Within HISS, orthorhombic boron nitride (space group Fmm2) (+1.5% [100]/[010] shear strain) is found to have a calculated smallest direct gap of 6.729 eV. Experiment gives BN (hexagonal (h-BN), P63/mmc) a smallest direct gap of 6.45 eV (film, doped, 300 K, photocurrent excitation spectroscopy). Within HSE06, rhombohedral EuSnSeTe (space group R-3m) is found to have a net magnetic moment of 1.75 μB/atom. Within PET-OMAD-S (machine-learned potential), tetragonal magnesium oxide (space group P42/mnm) is found to have a bulk modulus of 108 GPa. As measured, MgO (phase not stated) has a bulk modulus of 165.7 GPa (100 K, adiabatic). Within MACE-MPA-0 (machine-learned potential), ZrTiAg (space group P4/nmm) is found to have a formation energy of -0.06 eV/atom. hexagonal Ca4N2ClI (space group P-6m2) was studied in HSE06, where its lowest optical phonon at the zone centre (negative if imaginary) equals 59.85 cm⁻¹. tetragonal GeSi2 (space group I41/amd) (pressurized to 0.5 GPa) was studied in HSE06, where its calculated smallest direct gap equals 1.075 eV. rhombohedral LaPd2Sn (space group R-3m) was studied in PET-OMat-S (machine-learned potential), where its elastic constant C44 equals 21.12 GPa, its Poisson's ratio (Hill average) equals 0.338, its longitudinal speed of sound in a polycrystal equals 3.689 km/s, its transverse speed of sound in a polycrystal equals 1.827 km/s and its elastic Debye temperature equals 215.4 K. Within rVV10, VSn2Se4Te2 (space group C2/m) (on the lattice of VPt2Se4Te2) is found to have a lowest optical phonon at the zone centre (negative if imaginary) of 12.48 cm⁻¹. tetragonal Pb2SnGeAs4 (space group I-4) was studied in PET-MAD-S 1.6 (machine-learned potential), where its formation energy equals 0.07 eV/atom. tetragonal Rh2CdIn (space group P4/mmm) was studied in PBEsol, where its volume equals 16.0 Å³/atom. tetragonal Ti4SnGeAs2Te4 (space group I-42m) (pressurized to 4.5 GPa) was studied in r²SCAN+D3(BJ), where its lowest optical phonon at the zone centre (negative if imaginary) equals 73.82 cm⁻¹. AgNiCu2 (space group Pmm2) was studied in r²SCAN+rVV10, where its density of states within about 0.2 eV of the Fermi level equals 0.429 states/eV per atom and its mean Fermi velocity equals 5.433 10⁵ m/s.